First-principles data

When LiNbO₃ (LN) (space group R3m) is calculated with PBEsol, the calculated direct gap Eg,dir is 3.669 eV. In experiments on LiNbO3 (R3c), the smallest direct gap is 4.12 eV (optical absorption).
When BaSrO2 (space group P-6m2) (-2% uniaxial strain along [11-20]) is calculated with HSE06@PBE, the calculated direct gap Eg,dir is 4.456 eV.
When ordered Sr₀.₂₅Ca₀.₇₅Po (space group Pm-3m) (biaxially strained by +1.5% in the (110) plane) is calculated with mTASK, the calculated direct gap Eg,dir is 2.996 eV.
When ordered GeSe₀.₂₅Te₀.₇₅ (space group Cm) (biaxially strained by -2.4% in the (001) plane) is calculated with HSE06, the calculated direct gap Eg,dir is 0.901 eV, the strain energy per atom is 6.101 meV/atom and the avg. in-plane stress (+ = tension) is -1.382 GPa.